First-principles data

Formula & Space group & Case & experiment & Method & Remark & Result \\
\hline
hexagonal CuFeO$_2$ (cuprous ferrite) & P6$_3$/mmc, #194 & ↑↑ spin arrangement & CuFeO2 (R-3m): volume = 11.41 Å³/atom (diffraction) & DFT (r2SCAN) & doubtful: it relaxed to a cell whose proportions differ from the given one's by over 8% & mean atomic volume 11.4 Å³/atom \\
Cu2O & Pn-3m & +2.25% shear strain between [110] and [001] & - & PET-OMAD-S (machine-learned potential) & - & E$_{strain}$ 0.161 meV per atom; shear stress -0.004 GPa \\
tetragonal ordered CuS$_{0.75}$Se$_{0.25}$ & P$\bar{4}$m2, #115 & - & - & DFT (PBEsol) & - & ρ 5.081 g cm⁻³; mean nearest-neighbour (NN) spacing 2.230 Å; unit-cell edge length a 3.670 Å; unit-cell parameter c 10.42 Å; mean Cu-site bond distance (CN = 4) 2.251 Å \\
tetragonal CuUBa$_2$O$_6$ & I4/mmm, #139 & - & - & DFT (PBEsol) & - & largest local spin magnetic moment μ$_{spin}$ 0.556 Bohr magnetons \\